formula, space group, system, theory, remark, calculated E_g [eV], experiment
K2NiF4-type Ca2GeO4, No. 139, -, DD-RSH-CAM, -, 6.62, -
monoclinic SnRhTe, No. 14, -, DFT-HSE06, -, 0.55, -
trigonal ordered Cd0.75Hg0.25S0.75Te0.25, No. 156, at 4 GPa, WC, -, 0.00, -
cubic Pd7Fe, No. 225, "under biaxial strain of +2.25% in the (110) plane, other dimensions fixed", DFT-r2SCAN, -, 0.00, -
NaBiS2, I41/amd, -, DFT-PBEsol, -, 0.78, "NaBiS2 (alloy, Fm-3m): band gap 1.4 eV (nanostructure, optical absorption)"
tetragonal GaBaSiF, No. 129, -, DFT-HSE06, -, 0.00, -
monoclinic Pb7STe6, No. 12, under biaxial strain of +1% in the (001) plane, DFT-HSE06, -, 1.06, -
trigonal AlGa4BAs6, No. 156, -, rev-vdW-DF2, -, 0.00, -
monoclinic Ge2SnSSe5, No. 8, -, DFT (LDA), doubtful: the gap is so narrow that the bands may be crossed or inverted, 0.14, -
Sr3Sc2ZrO9, P-3m1, -, SCAN+rVV10, -, 0.00, -
trigonal BiInCsH, No. 156, under biaxial strain of -1% in the (0001) plane, DFT-PBEsol, doubtful: the gap is so narrow that the bands may be crossed or inverted, 0.14, -
orthorhombic Mo2BaO4, No. 74, -, PBEsol+DMFT, -, 0.50, -
trigonal ordered LiTaSe0.5Te1.5, No. 156, -, DD-r²SCANH, -, 0.95, -
tetragonal PdPtCoSi3, No. 99, at 5 GPa, DFT (LDA), -, 0.00, -
La2Pd4In3Si, P-4m2, -, HISS, -, 0.00, -
NaCl-type HgO, -, NaCl-type starting structure, DFT-HSE06, -, 0.00, "HgO (montroydite, Pnma): band gap 1.9 eV"
monoclinic Cu2Co, No. 11, -, DFT-PBEsol, not the ground state, 0.00, -
HfSe3, Cmcm, at 1 GPa, BEEF-vdW, -, 0.23, "HfSe3 (ZrSe3 type, P21/m) at ambient pressure: optical gap 1.02 eV (diffuse reflectance spectroscopy)"
rhombohedral GeZrO3, No. 160, -, r²SCAN0, -, 5.65, -
Zr5Sb4, P63/mcm, -, DFT-PBEsol, -, 0.00, -
monoclinic AlAgSe2O8, No. 12, -, sX-LDA, -, 4.44, -
Mn6Te5S, R3, +1.6% uniaxial strain along [11-20], DFT (LDA), doubtful: the gap is so narrow that the bands may be crossed or inverted, 0.06, -
C4H6, C2/m, -, HSE06+D3(BJ), -, 6.06, -
monoclinic VBiSe4, No. 12, using the BiTaSe4 cell parameters, HSE06+D3(BJ), -, 0.00, -